## tetragonal TiVPd$_{8}$ (P4/m)
MS-PBEl results
remark: doubtful: it includes the strain energy of another functional's geometry
alloy formation enthalpy from the I4/m parent compounds TiPd$_{4}$ and VPd$_{4}$: -7.504 meV/atom

## cadmoselite (cadmium selenide), +1% uniaxial strain along [1-100]
BEEF-vdW results
volume: 30.7 Å³/atom
expt.: unstrained CdSe (P63mc): volume = 28.05 Å³/atom (diffraction)

## tetragonal Y$_{2}$GaAlN$_{4}$ (I$\bar{4}$)
PBE0 results
computed band gap: 4.53 eV

## rhombohedral Al$_{3}$BAs$_{4}$ (R3m)
PBEsol results
a: 3.860 Å
c-axis lattice parameter: 38.35 Å
density: 3.941 g/cm³
average nearest-neighbor distance: 2.312 Å

## stannite Cu$_{2}$CdGeTe$_{4}$, +0.8% uniaxial strain along [001]
GW (G0W0 from HSE06) results
computed band gap: 0.59 eV

## trigonal GeSiC (P3m1), -2% uniaxial strain along [0001]
MACE-MPA-0 (machine-learned potential) results
strain-induced change in total energy: 2.427 meV/atom
uniaxial stress (+ tensile, − compressive): -2.795 GPa

## monoclinic InSiS$_{3}$ (C2/m)
rVV10 results
hole conductivity effective mass (directional harmonic mean): 1.156 m₀
G$_{H}$: 16.23 GPa
Young's modulus (Voigt–Reuss–Hill average): 41.16 GPa
Voigt-Reuss-Hill Poisson ratio ν$_{VRH}$: 0.268

## RbNa2TeF (P4/mmm)
PBEsol results
incompressibility: 26 GPa